Simulation summary

With DFT (r2SCAN), we obtain for MgRh3Te6 (space group P-31m) an E$_{form}$ of -0.54 eV atom⁻¹.
Calculations on MgIr$_{2}$B$_{2}$ (space group #70) with DFT (r2SCAN) yield a magnetic moment per atom of 0.00 μB/atom.
With hybrid DFT (HSE06), we obtain for Th$_{2}$COF$_{2}$ (space group #10) a calculated smallest valence-to-conduction band separation at the same k-point of 2.44 eV.
Calculations on a solid solution of 50 mol% CuInSe$_{2}$ in CuGaSe$_{2}$, Zn-doped at a level of 10^15.7 cm⁻³, after growth at 550 °C with anion share 1 and Cu share 1 with our DFT code (r2SCAN) yield a supersaturation (μ − μ$_{sat}$) of -0.970 eV.
With Quantum ESPRESSO (PBE), we obtain for a 10 µm thick 2H-Al$_{3}$GaN$_{4}$ layer with a doping concentration of 8 × 10¹⁵ cm⁻³ a voltage at breakdown of 3090 V, an E$_{max}$ at breakdown of 3.94 MV/cm, a base-10 logarithm of the tunnel current density at breakdown of -6.82 A/cm², a field at which an electron creates 10⁴ electron–hole pairs per centimetre travelled of 5.21 MV/cm and an electron drift velocity at breakdown of 0.955 10⁷ cm/s.
With RPBE, we obtain for the (010) surface of CaAg (space group Cmcm) a DFT-RPBE adsorption energy E$_{ads}$ of O of -1.17 eV.
Calculations on germanium containing 10^20.02 gallium atoms per cm³ and grown at 850 °C with our DFT code (r2SCAN) yield a log₁₀ of the hole density in cm⁻³ of 20.02, a log₁₀ of the solute saturation concentration in cm⁻³ of 20.91 and a supersaturation (μ − μ$_{sat}$) of -0.669 eV.
With DFT-PBE, we obtain for Gd$_{3}$Sc$_{3}$Pd$_{2}$Ge (space group #189) a magnetic moment per atom of 2.63 μB/atom.
With DFT (r2SCAN), we obtain for beta-HfB$_{2}$O$_{5}$ a magnetic moment per atom of 0.00 μB/atom.
With VASP (RPBE), we obtain for Os$_{3}$Ir-covered Os(0001) at P = 100 Pa and T = 400 °C a min. ΔE$_{ex}$ with the 2nd layer of 0.66 eV, a barrier for the reaction of atomic oxygen with atomic hydrogen of 1.45 eV, an energy barrier for the OH + H reaction of 0.97 eV and a log10 of the cleaning time in s of 0.48.
With rev-vdW-DF2, we obtain for orthorhombic GeS (space group Pnma) a mass density of 4.15 g/cm3 and a ΔE vs. competing phases of -81 meV/atom. In experiments on it, the density is 4.24 g/cm³ (single crystal, 298 K).
With our DFT code (r2SCAN), we obtain for the (111) diamond surface with 2/3 ML F and 1/3 ML N coverage at a strain of −1% an IE of 7.63 eV and an EA of 3.24 eV.
With hybrid DFT (HSE06), we obtain for half-Heusler YNiBi (space group #216) a calculated energy gap of 0.31 eV.
Calculations on ZnTe:Li ([Li] = 10^18.3 cm⁻³, growth temperature 925 °C, anion share 1) with VASP (PBEsol with hybrid band edges) (remark: in holes, at the solubility limit) yield a doping limit in cm⁻³ (log10) of 18.77.
With DFT (r2SCAN), we obtain for ZnCN$_{2}$ (space group #122) a volume per atom of 13.1 A^3/atom. Experimentally, it has a volume of 13.16 Å³/atom (293 K, diffraction).
Calculations on NiP (space group P63/mmc) with DFT (r2SCAN) yield a mass density of 6.05 g/cm3, an atomization energy per atom of 4.44 eV atom⁻¹ and a total density of states (TDOS) at E$_{F}$ of 0.339 per eV per atom.
Calculations on the titanium overlayer separated from the (110) surface of GaP by 3 planes of ZnS with our DFT code (PBE) yield an electron SBH of 1.56 eV, a log10 of the mid-gap state density of 13.00 per eV and cm² and a separation work of 0.946 J/m2.
With DFT-PBEsol, we obtain for Na$_{3}$Si$_{5}$B$_{3}$O$_{16}$ (space group #173) a magnetic moment per atom of 0.00 μB/atom.
With DFT (r2SCAN), we obtain for CaY2S3 (space group I4/mmm) a mass density of 4.03 g/cm3, a ΔE vs. competing phases of 11 meV/atom, an atomization energy per atom of 5.52 eV atom⁻¹ and a total density of states (TDOS) at E$_{F}$ of 0.31 per eV per atom.
With DFT-PBE, we obtain for a (101)-oriented LaRh$_{2}$As$_{2}$ surface (space group #129) an E$_{vac}$ − E$_{F}$ of 3.04 eV.
With DFT (r2SCAN), we obtain for ZnS (space group #62) an E$_{form}$ of -0.86 eV atom⁻¹. Measurements on ZnS (phase not stated) find a formation enthalpy of -205.98 kJ/mol, or -1.0674 eV/atom (298.15 K).
Calculations on a (001)-oriented NbGeSb surface (space group #129) with r2SCAN+rVV10 yield an E$_{vac}$ − E$_{F}$ of 5.01 eV.
With DFT (r2SCAN), we obtain for BaAgSF (space group #129) a volume per atom of 21.1 A^3/atom.
With DFT-PBE, we obtain for 1T-NbS$_{2}$ a mass density of 4.00 g/cm3, a ΔE vs. competing phases of 33 meV/atom, an atomization energy per atom of 5.40 eV atom⁻¹ and a total density of states (TDOS) at E$_{F}$ of 0.65 per eV per atom. In the lab, NbS2 (phase not stated) shows a cohesive energy of 5.68 eV per atom. In the lab, NbS2 (rhombohedral, R3m) shows a density of 4.4 g/cm³ (298 K).
Calculations on Os$_{2}$P (space group #225) with DFT-PBE yield a volume per atom of 14.5 A^3/atom.
Calculations on 4H-SiC, doped with 10^20.15 cm⁻³ B, grown at 1600 °C with anion share 1 with VASP (PBEsol with hybrid band edges) (remark: in holes, at the solubility limit) yield a doping limit in cm⁻³ (log10) of 16.23.
Calculations on Si: silicon with 1 C and 1 P added, and 3 Si removed, in charge state +1, structure 9a2a79 with our DFT code (PBEsol) yield an E$_{rel}$ (start = 0) of -0.32 eV.
Calculations on LiMgPtIn (space group #216) with r2SCAN+rVV10 yield a magnetic moment per atom of 0.00 μB/atom.
With DFT (r2SCAN), we obtain for La2NiPd (space group Amm2) an E$_{form}$ of -0.54 eV atom⁻¹.
With DFT (r2SCAN), we obtain for NdYTe3 (space group Cmcm) a volume per atom of 33.5 A^3/atom.
Calculations on W$_{4}$Re$_{2}$B$_{3}$ (space group #140) with DFT (r2SCAN) yield an E$_{form}$ of -0.25 eV atom⁻¹.
Calculations on Cl–Si(O)(O)–Si–Cl dimers at −0.5% strain with DFT-PBE yield a strain and steric energy of 0.98 eV per dimer and an ionization potential of 5.59 eV.